First-principles data

formula  symmetry  system  theory  remark  result  expt.
Au3Cu5Sn8  Pm  -  PET-OMat-S (machine-learned potential)  -  G_VRH 25.72 GPa; Young's modulus (Voigt–Reuss–Hill average) 69.09 GPa; Hill-averaged Poisson ratio 0.343; polycrystalline longitudinal sound velocity 3.430 km s⁻¹; transverse elastic wave velocity in the polycrystal 1.676 km s⁻¹; elastic-constant Debye temperature TD 203.0 K  -
W2SeTe3  -  ultrathin sheet  HSE06@PBE  doubtful  VBM depth below vacuum 4.8 eV  -
Nb3V3Sn2  R32  -  LDA  -  lattice constant a 7.228 angstrom; lattice parameter c 8.575 angstrom; ρ_calc 8.591 g/cc; nearest-neighbor distance averaged over all atoms 2.597 angstrom; shortest Nb nearest-neighbour distance 2.531 angstrom; distance from Nb to its farthest first-shell neighbor 3.165 angstrom  -
PtCu2Al  R-3m  -  PBE  -  E_form -0.5 eV atom⁻¹  -
Rb4CuNiF8  I4/mcm  -  PBE+U  -  E_form -2.6 eV atom⁻¹  -
RuCo4Si10  C2/m  +1.5% uniaxial strain along [010]  PBE  -  distance from Co to its farthest first-shell neighbor 2.400 angstrom; mean transverse normal strain -0.511 %  -
CaMg2Sb2  P-3m1  -  LDA  -  theoretical Eg 0.7 eV  -
B2 NiAl  Pm-3m  +0.8% biaxial strain in the (110) plane  PET-MAD-S 1.6 (machine-learned potential)  -  E_strained − E_unstrained 1.420 meV per atom; average in-plane stress (σxx + σyy)/2 (tensile > 0) 2.411 GPa  -
NbW2  I4/mmm  -0.8% biaxial strain in the (001) plane  PET-MAD-S 1.6 (machine-learned potential)  without LO-TO splitting  highest Γ-point phonon frequency 230 cm-1  -
Zr3HfO8  P4/mmm  at 3 GPa  PBE+rVV10L  doubtful  hole effective mass (harmonic mean over directions) 0.710 m_e  -
Sb2WO6  Aea2  -  PBE0@PBE  -  theoretical Eg^dir 2.984 eV  Sb2WO6 (P-1): band gap = 2.38 eV (nanostructure, UV-vis absorption edge of a suspension)
NbReS4  -  ultrathin sheet  PBEsol  -  theoretical Eg 1.4 eV  -
GaAl5As6  Pmm2  +1.5% biaxial strain in the (001) plane  PET-OMat-S+D3(BJ) (machine-learned potential)  -  E_strained − E_unstrained 3.350 meV per atom; average in-plane stress (σxx + σyy)/2 (tensile > 0) 1.546 GPa  -
B2 YMg  Pm-3m  -  PBEsol  without LO-TO splitting  highest Γ-point phonon frequency 230 cm-1  -
Zn2PCl  P3m1  -  PET-OMat-S (machine-learned potential)  -  G_VRH 7.38 GPa; Young's modulus (Voigt–Reuss–Hill average) 20.01 GPa; c11 76.36 GPa; c12 52.91 GPa; c13 5.57 GPa; c33 14.75 GPa  -
AlCu  Pm-3m  -  PBE  -  cell volume per atom 13 Å^3/atom  AlCu (C2/m): volume = 14.03 Å³/atom (diffraction)